DFT results

According to TASK, Pb3CdS2Se2 (space group R3m) (-1.5% biaxial strain in the (11-20) plane) has a calculated direct gap E_g,dir of 1.544 eV.
At the rVV10 level, CS2 (carbon disulfide) (space group R-3c) (at 1 GPa) shows a calculated direct gap E_g,dir of 2.511 eV.
At the GGA-PBEsol level, Ga4Al4P5As3 (space group Pmm2) (at 8 GPa) shows a calculated direct gap E_g,dir of 1.247 eV.
According to DD-PBE0, CuNCO (space group P21/m) has a calculated direct gap E_g,dir of 5.101 eV.
According to HSE, K2AuI3Br2 (space group P-1) has a calculated direct gap E_g,dir of 0.708 eV.
According to HSE, CsS3Br (space group R3m) (on the lattice of CsS3Cl) has a calculated direct gap E_g,dir of 2.835 eV.
According to HSE06+D3(BJ), C7H5Br2NO2 (space group P-1) has a calculated direct gap E_g,dir of 3.842 eV and a hole conductivity effective mass (directional harmonic mean) of 2.914 m0.
According to HSE, Mg3Be4S3Te4 (space group R3m) has a calculated direct gap E_g,dir of 1.926 eV.
At the rev-vdW-DF2 level, YZnPS (space group R-3m) shows a calculated direct gap E_g,dir of 0.996 eV.
According to HSE, TlI-type tin monosulfide (+2% biaxial strain in the (001) plane) has a calculated direct gap E_g,dir of 1.243 eV, a strain energy E_s of 3.208 meV atom⁻¹ and a mean in-plane stress σ_∥ (positive = tensile) of 0.971 GPa. Experiment gives unstrained SnS (orthorhombic puckered-layer (Pmcn), Pnma) a smallest direct gap of 1.28 eV (300 K, polarized reflection/transmission).
At the HSE03 level, GaBP2 (space group P3m1) shows a calculated direct gap E_g,dir of 1.031 eV.
At the HSE level, K2CdSnI6 (space group R3) (+2% biaxial strain in the (0001) plane, other dimensions held) shows a calculated direct gap E_g,dir of 2.391 eV, a hole conductivity effective mass (directional harmonic mean) of 0.883 m0, a strain energy E_s of 3.595 meV atom⁻¹ and a mean in-plane stress σ_∥ (positive = tensile) of 0.615 GPa.
According to HSE, Ga3PAsSb (space group P3m1) (-1% uniaxial strain along [0001]) has a calculated direct gap E_g,dir of 0.349 eV.
At the MS1 level, BaPbAl4S8 (space group P422) shows a calculated direct gap E_g,dir of 3.596 eV.
At the HSE level, Pb2S3 (space group P21/c) shows a calculated direct gap E_g,dir of 0.899 eV.
At the HISS level, CuAuInAlTe4 (space group I-4) (+1.6% biaxial strain in the (110) plane, other dimensions held) shows a calculated direct gap E_g,dir of 1.030 eV, a strain energy E_s of 5.804 meV atom⁻¹ and a mean in-plane stress σ_∥ (positive = tensile) of 1.877 GPa.
According to DFT-LDA, Cs2H2Te (space group C2/c) (+2% biaxial strain in the (010) plane, other dimensions held) has a calculated direct gap E_g,dir of 2.633 eV.
At the r²SCAN level, BaScAuTe3 (space group Cmcm) (-2.4% biaxial strain in the (001) plane) shows a calculated direct gap E_g,dir of 0.682 eV.
At the DD-RSH-CAM level, C6N4 (space group P21/c) (+0.8% biaxial strain in the (010) plane) shows a calculated direct gap E_g,dir of 4.569 eV.
At the HSE level, SrAl2O4 (space group P21) (-1.5% biaxial strain in the (100) plane, other dimensions held) shows a calculated direct gap E_g,dir of 6.194 eV. As measured, unstrained SrAl2O4 (P21) has a band gap of 6.5 eV.
According to HSE, AlGa4NP4 (space group R3m) (-3% biaxial strain in the (0001) plane) has a calculated direct gap E_g,dir of 0.741 eV, a strain energy E_s of 23.69 meV atom⁻¹ and a mean in-plane stress σ_∥ (positive = tensile) of -7.213 GPa.
According to DD-RSH-CAM, C7H8N4S (space group P21) (at 1 GPa) has a calculated direct gap E_g,dir of 5.320 eV.
According to HSE, ZnSiSb2 (space group Pna21) has a calculated direct gap E_g,dir of 1.023 eV.
At the HSE level, In2Al4As5Sb (space group P3m1) shows a calculated direct gap E_g,dir of 1.133 eV.
According to PBE0-1/3, Mg2Cd4Se2S3Te (space group Cm) (+5.4% shear strain between [100] and [010]) has a calculated direct gap E_g,dir of 2.974 eV.
At the LAK level, AlB2N2As (space group Fmm2) shows a calculated direct gap E_g,dir of 1.664 eV.
At the SOGGA level, Y2In4O9 (space group Cm) shows a calculated direct gap E_g,dir of 1.615 eV.
According to HSE06@PBE, HgCdS2 (space group R3m) (on the lattice of HgZnS2) has a calculated direct gap E_g,dir of 1.306 eV.
At the SCAN+rVV10 level, SnO (tin monoxide) (space group Pca21) (-1.5% uniaxial strain along [100]) shows a calculated direct gap E_g,dir of 2.349 eV. When unstrained SnO (P4/nmm) is measured, the smallest direct gap is 2.5 eV.
At the M06-SX level, Rb2LiAsF6 (space group Fm-3m) (-2.4% uniaxial strain along [001]) shows a calculated direct gap E_g,dir of 6.917 eV.
According to HSE, NaCl3 (space group R-3m) has a calculated direct gap E_g,dir of 3.840 eV.
At the HSE level, Ge3Si3C2 (space group Pmm2) (-3.6% uniaxial strain along [001]) shows a calculated direct gap E_g,dir of 0.461 eV.